DFT results

At the r²SCAN+rVV10 level, CsK<sub>2</sub>Tl<sub>3</sub>I<sub>6</sub> (C2/m) shows an electrons per atom (filled shells, Cs 5p) of 6.0, a band centre from the valence band top (filled shells, Cs 5p) of -7.40 eV, an electrons per atom (filled shells, K 3p) of 6.0, a band centre from the valence band top (filled shells, K 3p) of -12.92 eV, an electrons per atom (filled shells, Tl 6s) of 2.0 and a band centre from the valence band top (filled shells, Tl 6s) of -3.76 eV.

At the r²SCAN+rVV10 level, hexagonal LaCl3 (P63/m) shows a bulk modulus of 38 GPa. In experiments on it, the bulk modulus is 30.1 GPa.

At the r2SCAN meta-GGA level, Li<sub>2</sub>Ti<sub>2</sub>NiPdGa<sub>2</sub> (P-4m2) shows a formation energy of -0.55 eV per atom.

According to r2SCAN meta-GGA, BaCu<sub>3</sub>Ga (Imma) has an interband ε2 (3 eV) of 7.5 and an interband ε2 (5 eV) of 5.3.

According to r²SCAN+rVV10, K3Np2ZrS6 (C2/m) has a plasma frequency of 1.25 eV, a rms Fermi velocity of 2.16 ×10⁵ m/s, a resistivity times mean free path of 77.6 ×10⁻¹⁶ Ω m², a lowest plasma frequency of 0.20 eV, a highest plasma frequency of 1.80 eV and a resistivity times mean free path along best axis of 41.9 ×10⁻¹⁶ Ω m².

At the r²SCAN+rVV10 level, Sb3NS3 (P63/m) shows an electron mass (in the ab plane) of 8.9 m_e and an electron mass (along c) of 0.051 m_e.

At the r2SCAN meta-GGA level, BaIrSn<sub>3</sub> (I4mm) shows an absorption of a small sphere in water (400 to 700 nm) of 18 μm²/μm³ and an absorption of a small sphere in water (700 to 1350 nm) of 5.1 μm²/μm³.

At the r²SCAN+rVV10 level, AgAl<sub>4</sub>Te<sub>7</sub> (Pmn2<sub>1</sub>) shows a net magnetic moment of 0.08 μB per atom.

According to r2SCAN meta-GGA, Bi<sub>3</sub>AsO<sub>7</sub> (C222<sub>1</sub>) has an electrons per atom (filled shells, As 4p) of 1.2, a band centre from the valence band top (filled shells, As 4p) of -6.04 eV, an electrons per atom (filled shells, O 2p) of 5.0 and a band centre from the valence band top (filled shells, O 2p) of -3.21 eV.

At the r2SCAN meta-GGA level, Fr2Rb3H5 (C2/m) shows a r2SCAN gap without the coupling of 2.88 eV.

According to r2SCAN meta-GGA, Y<sub>3</sub>Mg<sub>3</sub>PtGa<sub>2</sub> (P-62m) has a nearest neighbours (Mg–Pt) of 2.77 Å, a nearest neighbours (Mg–Ga) of 2.84 Å and a nearest neighbours (Y–Pt) of 3.00 Å.

At the r²SCAN+rVV10 level, C<sub>8</sub>H<sub>5</sub>BrO<sub>4</sub> (P-1) shows a volume of 10.6 Å³ per atom. Experimentally, it has a volume of 11.15 Å³/atom (150 K, diffraction).

According to r2SCAN meta-GGA, Cr<sub>3</sub>Fe (P2/m) has a mean Bader basin volume (Cr) of 12.0 Å³ and a mean Bader basin volume (Fe) of 13.3 Å³.

According to r2SCAN meta-GGA, Hf<sub>4</sub>CuInC<sub>2</sub> (P-6m2) has a quadrupole coupling size (In) of 462 MHz, a highest NQR line (In) of 76.9 MHz, a field gradient Vzz (C) of 0.22 ×10²¹ V/m² and a field gradient's asymmetry (C) of 0.00.

At the r2SCAN meta-GGA level, Nb<sub>3</sub>AlB<sub>8</sub> (P6/mmm) shows a mean Bader basin volume (Nb) of 11.6 Å³, a mean Bader basin volume (Al) of 4.3 Å³ and a mean Bader basin volume (B) of 8.8 Å³.

According to r2SCAN meta-GGA, CoNi<sub>15</sub>Al<sub>4</sub> (P4/mmm) has a states at the Fermi level of 0.57 per eV per atom.

According to r2SCAN meta-GGA, Nb<sub>2</sub>VB<sub>6</sub> (P6/mmm) has a permittivity at 633 nm (ε1) of -10 and a permittivity at 633 nm (ε2) of 18.

At the r2SCAN meta-GGA level, FeGeOSe (Pca2<sub>1</sub>) shows a calculated band gap of 0.80 eV.

At the r2SCAN meta-GGA level, Ba<sub>2</sub>BiPdO<sub>6</sub> (C2/m) shows a gap slope with pressure of 2.1 meV/GPa, a calculated gap slope with log volume of -0.19 eV, a calculated least direct gap slope with log volume of -0.39 eV, a log moment slope with log volume of 0.20 and a hydrostatic bulk modulus of 91.1 GPa.

At the r2SCAN meta-GGA level, LaRhGeO (P4/nmm) shows a shear modulus of 45.3 GPa, a Young's modulus of 117 GPa, a Poisson ratio of 0.29, a density of 7.41 g/cm³, a hydrostatic bulk modulus of 88.6 GPa and a universal anisotropy index of 0.84.

According to HSE06 hybrid DFT, MgSiO3 post-perovskite (Cmcm) has a calculated least direct gap of 7.03 eV and a calculated band gap with spin-orbit coupling of 7.02 eV. Measurements on MgSiO3 (enstatite, Pbca) find a band gap of 8.8 eV (300 K, normal-incidence specular reflectance).

According to r²SCAN+rVV10, BaAgTaSe<sub>4</sub> (P2<sub>1</sub>/m) has a band centre from the valence band top (filled shells, Se 4p) of -2.28 eV.

At the r2SCAN meta-GGA level, AuSnP<sub>2</sub> (C2/m) shows a shear modulus of 40.4 GPa, a Young's modulus of 102 GPa, a Poisson ratio of 0.26, a density of 7.50 g/cm³, a hydrostatic bulk modulus of 64.1 GPa and a universal anisotropy index of 2.2.

According to r2SCAN meta-GGA, La<sub>2</sub>Ni<sub>4</sub>P<sub>3</sub> (I-4m2) has a states at the Fermi level per eV per atom of its element (La 5d) of 0.36, a states at the Fermi level per eV per atom of its element (La 4f) of 0.052, a states at the Fermi level per eV per atom of its element (Ni 3d) of 0.24 and a states at the Fermi level per eV per atom of its element (P 3p) of 0.14.